Simulation summary

Compound	Symmetry	Case	expt.	Functional	Remark	Result
rock-salt BaS	Fm-3m	at a pressure of 3 GPa	BaS (Fm-3m) at ambient pressure: melting point 2500 K (CRC Handbook value)	r2SCAN meta-GGA	-	melting temperature 2661 K
PdS	P63mc	-	PdS (P42/m): formation enthalpy -75 kJ/mol	MACE-MPA-0 (machine-learned potential)	doubtful: it relaxed to a cell whose proportions differ from the given one's by over 8%	E_f -0.09 eV/atom
Sn5Ge4Si	Cm	-	-	PET-OMat-S (machine-learned potential)	without LO-TO splitting	highest phonon wavenumber at q = 0 (without LO–TO splitting) 339 cm-1
InAlPAs	P3m1	-	-	GW (G0W0 from PBE)	-	calculated minimum direct energy gap 1.964 eV
BNbC2	P3m1	-	-	DFT (PBEsol)	-	E_f 0.58 eV/atom
Pd3Nb2Se8	Pbam	+2% biaxial strain in the (001) plane	-	HSE06@PBE	-	calculated minimum direct energy gap 1.232 eV
PbZnS2	Cm	-0.75% isotropic strain within the (010) plane	-	DFT (PBEsol)	-	directional harmonic mean hole mass ⟨1/mh*⟩⁻¹ 0.407 mₑ; energy difference ΔE with respect to the unstrained lattice 0.822 meV per atom; average in-plane stress (tensile positive) -0.387 GPa
MnFePtNi9	P4mm	-0.8% isotropic strain within the (110) plane	-	DFT (PBEsol)	-	volume per atom 10.9 Å3/atom
olivine LiFePO4	-	+0.8% isotropic strain within the (100) plane	unstrained LiFePO4 (Pnma): volume 10.39 Å³/atom (293 K, diffraction)	PET-OMat-S (machine-learned potential)	not the ground state	volume per atom 10.9 Å3/atom
Ti2NbAl5	Pmm2	-3% isotropic strain within the (100) plane	-	DFT (PBE)	-	first-shell Al bond distance (max.) 2.892 Å; out-of-plane strain ε⊥ for the (100) orientation 2.683 %
Na6AsPSe8	P-4	+1.5% isotropic strain within the (001) plane	-	DFT (PBEsol)	-	energy difference ΔE with respect to the unstrained lattice 1.128 meV per atom; average in-plane stress (tensile positive) 0.602 GPa
GaVTe4	P2/m	-	-	optB88-vdW	doubtful: it includes the strain energy of another functional's geometry	E_f -0.16 eV/atom
GaAlO3	Cm	-	-	vdW-DF-C09	-	electron band mass 0.30 mₑ
OsTcO6	P4/mmm	-	-	PET-MAD-S 1.6 (machine-learned potential)	-	volume per atom 13.0 Å3/atom
tetragonal SrZrO3	I4/mcm	uniaxial strain ε = -1.6% along [001]	-	DFT (PBE)	-	energy difference ΔE with respect to the unstrained lattice 3.520 meV per atom; uniaxial stress (tension positive) -4.906 GPa
Cs3Co2F9	P63/mmc	-	-	r2SCAN meta-GGA	-	magnetization M 0.57 μB/atom
CaMgCl4	P4/mmm	-	-	DFT-LDA	-	E_f -2.20 eV/atom
Sn5GeSi4	Imm2	-1% isotropic strain within the (001) plane	-	WC	-	calculated minimum direct energy gap 0.593 eV
SrHfS6	-	sheet	-	PET-MAD-S 1.6 (machine-learned potential)	-	lowest zone-center optical phonon frequency (negative if imaginary) 49.56 cm-1
Hf3Zr3C2N2	Pm	-0.8% isotropic strain within the (010) plane	-	DFT-LDA	-	volume per atom 13.9 Å3/atom
W2S3Se	Cm	at a pressure of 1 GPa	-	PBE+D3(BJ)	-	lattice parameter a 12.27 Å; lattice parameter b 3.180 Å; cell length c 5.503 Å; theoretical density 8.489 g/cc; average distance from each atom to its closest neighbor 2.424 Å; d_min(W–first shell) 2.400 Å
BaRhAgAs2	I-4m2	+3% isotropic strain within the (001) plane	-	DFT (PBE)	-	DOS within ~0.2 eV of EF 0.611 states/eV per atom; energy difference ΔE with respect to the unstrained lattice 6.227 meV per atom; average in-plane stress (tensile positive) 1.875 GPa
SnGe3S2Se2	Pm	-	-	rev-vdW-DF2	-	d_min(Ge–first shell) 2.409 Å; first-shell Ge bond distance (max.) 2.645 Å
SnO	-	sheet, in-plane εxx = εyy = -1.6%	-	DFT (PBEsol)	without LO-TO splitting	highest phonon wavenumber at q = 0 (without LO–TO splitting) 581 cm-1